First-principles data

HfVN₂ in #187; LDA+SOC; electronic DOS in a window of about ±0.2 eV centered on the Fermi energy 0.460 states/eV per atom; mean Fermi speed 3.157 10⁵ m/s
ditantalum nitride (Ta₂N) in #164, -3.6% axial strain in the [0001] direction; r²SCAN; electronic DOS in a window of about ±0.2 eV centered on the Fermi energy 0.342 states/eV per atom; mean Fermi speed 6.982 10⁵ m/s
rubidium tungstate (Rb₂WO₄) in #227; GGA-PBEsol (remark: doubtful: it includes the strain energy of another functional's geometry); ΔH_f -2.15 eV per atom
cubic cesium lead bromide; GGA-PBE; VRH shear modulus G 8.01 GPa; E_Hill 21.03 GPa; elastic constant C11 43.05 GPa; elastic constant C12 6.55 GPa; elastic constant C44 4.27 GPa; vs experimental value: C44 = 2.45 GPa (at 420 K, by inelastic neutron scattering, on a single crystal); CsPbBr3 (Pnma): Young's modulus = 15.8 GPa
Ag₅AsBr₂ in #166, at 1.5 GPa; LDA; electronic DOS in a window of about ±0.2 eV centered on the Fermi energy 0.220 states/eV per atom
Al2In2BiAs2Sb in Pmm2; GGA-PBE; ΔH_f -0.16 eV per atom
GeSi₁₁ in #8; GGA-PBE; avg. NN distance at the Ge site (4 neighbors) 2.408 angstrom
ZrWC₂ in #187; LDA; electronic DOS in a window of about ±0.2 eV centered on the Fermi energy 0.642 states/eV per atom; mean Fermi speed 3.097 10⁵ m/s
Ba₂ZrFeO₆ in #225; r²SCAN; theoretical band gap 0.00 eV
ZnHgSSe in #156; GLLB-SC; CBM effective mass 0.08 m₀
AlBAs2 in R3m; PW91 (remark: without LO-TO splitting); ω_max(Γ) 620 1/cm
Ag₂ZnSiSe₄ in #82, +2% [100] uniaxial strain, lateral dimensions fixed; GGA-PBE; mean nearest-neighbour distance 2.443 angstrom; shortest Ag nearest-neighbour distance 2.671 angstrom; longest Ag bond length in the first coordination shell 2.724 angstrom
C40 VGe2 in P6422; MACE-MPA-0 (machine-learned potential); atomic volume 14.6 Å³ per atom
CsCl-type ruthenium monosilicide, +1.2% shear, axes [001] and [110]; LDA (remark: doubtful); electronic DOS in a window of about ±0.2 eV centered on the Fermi energy 0.130 states/eV per atom
Nb₅VN₃ in #8, -0.75% biaxial strain parallel to (001); PET-MAD-S 1.6 (machine-learned potential); E_strain 1.272 meV per atom; ⟨σ_∥⟩ (tension positive) -2.121 GPa
In₂AlGaSbAs₃ in #160; GGA-PBE; atomic volume 28.3 Å³ per atom
Cr₂AlB₂ MAB phase; AM05; electronic DOS in a window of about ±0.2 eV centered on the Fermi energy 0.479 states/eV per atom
MgPd in #221, at the lattice parameters of MgAu; PET-MAD-S 1.6 (machine-learned potential); VRH shear modulus G 20.74 GPa; E_Hill 55.27 GPa; elastic constant C11 64.96 GPa; elastic constant C12 50.02 GPa; elastic constant C44 39.86 GPa; Poisson's ratio ν_H in the Hill approximation 0.333
MgBeTe₄ in #14; PET-OMAD-S (machine-learned potential) (remark: without LO-TO splitting); ω_max(Γ) 299 1/cm
B3NP2 in Imm2, +1% biaxial strain in the (100) plane; GFN1-xTB (tight binding); atomic volume 9.9 Å³ per atom
SrAl₂Ge₂ in #164; PET-MAD-S 1.6 (machine-learned potential); ΔH_f -0.50 eV per atom
MgZn₅S₃Se₃ in #6; MACE-MPA-0 (machine-learned potential); atomic volume 22.5 Å³ per atom
GaAl3N4 in P3m1, -0.8% uniaxial strain along [0001]; LAK; atomic volume 10.7 Å³ per atom
PbSiF6 in R-3, -1% biaxial strain in the (10-10) plane; GGA-PBEsol; E_strain 0.492 meV per atom; ⟨σ_∥⟩ (tension positive) -0.532 GPa
orthorhombic dicobalt phosphide, +1.2% biaxial strain parallel to (100); PET-OMat-S (machine-learned potential); atomic volume 10.8 Å³ per atom; vs experimental value: unstrained Co2P (Pnma): volume = 10.92 Å³/atom (diffraction)
HfTaN in Pm, Pm order with 50% unlike pairs; MACE-MPA-0 (machine-learned potential); ΔH_f -1.10 eV per atom
SnGeSe₂ in #26, +1% biaxial strain parallel to (001); GGA-PBE (remark: doubtful); CBM effective mass 0.26 m₀
Ge5Sn7 in Cm; PET-MAD-S 1.6 (machine-learned potential); ΔH_f 0.07 eV per atom
GeBiSb₃S₇ in #156; rVV10; CBM effective mass 0.21 m₀
MgZnCl₄ in #65; GGA-PBE; ΔH_f -1.44 eV per atom
RbCuTiN₂ in #115, +0.75% axial strain in the [001] direction; GGA-PBEsol; E_strain 0.235 meV per atom
PbFCl-type BaFI, -2.25% axial strain in the [110] direction; PBE+D3(BJ) (remark: doubtful: it relaxed to a cell whose proportions differ from the given one's by over 8%); CBM effective mass 0.45 m₀